Computed values

niobia [P2/m] / SevenNet-l3i5+D3(BJ) (machine-learned potential) / volume per atom: 14.3 Å³/atom; vs observed: Nb2O5 (C2/c): volume = 11.91 Å³/atom (diffraction)
matlockite-type BaFCl, +1.6% (001) biaxial strain / PBE (remark: without LO-TO splitting) / highest Γ-point phonon frequency: 264 cm-1
ordered HfS0.5Se1.5 [C2] / HSE06@PBE / calculated lowest direct band-gap energy E_dir: 2.894 eV; vs observed: HfS0.5Se1.5 (alloy, P-3m1): band gap = 1.35 eV (300 K, optical absorption edge)
dihydrogen monoxide [P42nm] / PBE+D4 / calculated E_g: 5.37 eV; vs observed: H2O (ice, P63/mmc): optical gap = 7.4 eV (ultraviolet absorption edge)
HfCoNi2Si4 [Pm] / SevenNet-l3i5 (machine-learned potential) / frequency of the lowest Γ-point optical mode (negative values denote imaginary frequencies): 108.4 cm-1
CsCl-type AlRu / PBEsol / lattice parameter a: 2.980 Å / volumetric mass density: 8.033 g cm⁻³ / average nearest-neighbour interatomic distance: 2.581 Å; vs observed: a = 2.992 Å (diffraction), density = 7.95 g/cm³ (B2)
Zn6SeS2Te3 [P31m] / PBEsol+D3 (remark: without LO-TO splitting) / highest Γ-point phonon frequency: 328 cm-1
La-123 (LaBCO), ε_[001] = +1%, uniaxial / PBEsol (remark: doubtful) / density of states within about 0.4 eV of the Fermi energy: 0.336 states/eV per atom / uniaxial tensile stress (negative in compression): 1.350 GPa
α-cristobalite silicon(IV) oxide [P41212] / SevenNet-l3i5 (machine-learned potential) / volume per atom: 15.4 Å³/atom; vs observed: volume = 14.11 Å³/atom (10 K, diffraction)
ScGaO3 [P63cm] / PBEsol / volume per atom: 10.8 Å³/atom
zinc germanium dinitride [R3m] / optB88-vdW (remark: without LO-TO splitting) / highest Γ-point phonon frequency: 719 cm-1; vs observed: ZnGeN2 (Pna21): highest zone-centre phonon = 785.9 cm⁻¹ (single crystal, polarized micro-Raman)
YTaS4 [C2/c] / r2SCAN / volume per atom: 21.7 Å³/atom
HfNbO4 [I41/a] / SevenNet-0 (machine-learned potential) / ΔE relative to R-3m: -18.42 meV atom⁻¹
ReFeAs [P-62m], P = 5 GPa / PBE / lattice parameter a: 5.879 Å / c lattice constant: 3.890 Å / volumetric mass density: 13.56 g cm⁻³ / average nearest-neighbour interatomic distance: 2.324 Å / distance from iron to the closest atom in its first coordination shell: 2.236 Å / longest Fe bond length in the first coordination shell: 2.880 Å
gamma-nitrate of potash, ε_[1-100] = +2%, uniaxial / PBE / frequency of the lowest Γ-point optical mode (negative values denote imaginary frequencies): 67.75 cm-1 / average electronic part of the relative permittivity: 2.129 / n_avg (long-wavelength limit, mean over directions): 1.459; vs observed: unstrained KNO3 (Pnma): refractive index = 1.335 (at 589 nm, lower of two listed indices)
CuAl [Fd-3m] / PBEsol (remark: without LO-TO splitting) / highest Γ-point phonon frequency: 328 cm-1
Hf9Mo3CrGa [P63/mmc] / PBE / heat of formation: -0.14 eV atom⁻¹
RhCoAl2 [P4/mmm] / WC / calculated E_g: 0.00 eV
carbon dioxide [Fd-3m] / GLLB-SC / calculated E_g: 6.79 eV
grattarolaite (Fe3PO7), +1.2% (0001) biaxial strain / PBE (remark: not the ground state) / lattice parameter a: 8.284 Å / c lattice constant: 6.924 Å / volumetric mass density: 3.759 g cm⁻³ / average nearest-neighbour interatomic distance: 1.768 Å / distance from phosphorus to the closest atom in its first coordination shell: 1.550 Å / longest P bond length in the first coordination shell: 1.591 Å; vs observed: unstrained Fe3PO7 (R3m): density = 4.06 g/cm³ (single crystal, 298 K, X-ray diffraction); unstrained Fe3PO7 (rhombohedral, hexagonal setting, R3m): a = 7.999, c = 6.852 Å (100 K, synchrotron X-ray powder diffraction)
EuPd2Sn2 [P4/nmm] / r2SCAN (remark: doubtful) / density of states within about 0.2 eV of the Fermi energy: 0.839 states/eV per atom / spin polarization P close to the Fermi level: 48.48 %
ordered AlP0.875As0.125 [Cm], +2% (010) biaxial strain / GFN1-xTB (tight binding) / strain energy: 6.359 meV atom⁻¹ / mean in-plane normal stress in the tension-positive convention: 2.153 GPa
ordered GaP0.5As0.5 [Cm], ε_[001] = +1.6%, uniaxial / GFN1-xTB (tight binding) / strain energy: 1.457 meV atom⁻¹ / uniaxial tensile stress (negative in compression): 1.269 GPa
Rb2FBr [P4/mbm], ε_[100] = -1%, uniaxial / MACE-MPA-0 (machine-learned potential) / strain energy: 0.278 meV atom⁻¹ / uniaxial tensile stress (negative in compression): -0.278 GPa
monoclinic HfO2 [P21/c] / PBE / m_h* (harmonic average over directions): 2.399 mₑ
Ta3SeS5, sheet / PBE / calculated E_g: 0.00 eV
TiMoSi4 [F222], ε_[100] = -2%, uniaxial / LDA / density of states within about 0.2 eV of the Fermi energy: 0.352 states/eV per atom
tetradymite-type Sb2SeTe2, -0.8% (0001) biaxial strain / PBE+D3(BJ) / strain energy: 0.955 meV atom⁻¹ / mean in-plane normal stress in the tension-positive convention: -0.641 GPa
HfSn2PtSe8 [C2/m] / HSE06 / calculated E_g: 0.72 eV
copper antimony ditelluride [P3m1] / PBEsol / heat of formation: 0.13 eV atom⁻¹
Nb3VSe6 [P6322], ε_[1-100] = +0.75%, uniaxial / PBEsol / density of states within about 0.4 eV of the Fermi energy: 0.210 states/eV per atom / spin polarization P close to the Fermi level: 61.95 % / largest single-site spin moment (m_max): 1.748 μB / strain energy: 0.468 meV atom⁻¹ / uniaxial tensile stress (negative in compression): 1.167 GPa
Ce3Ga [Pm-3m], P = 0.5 GPa / PBE / density of states within about 0.2 eV of the Fermi energy: 2.923 states/eV per atom / ⟨v_F⟩: 1.208 10⁵ m/s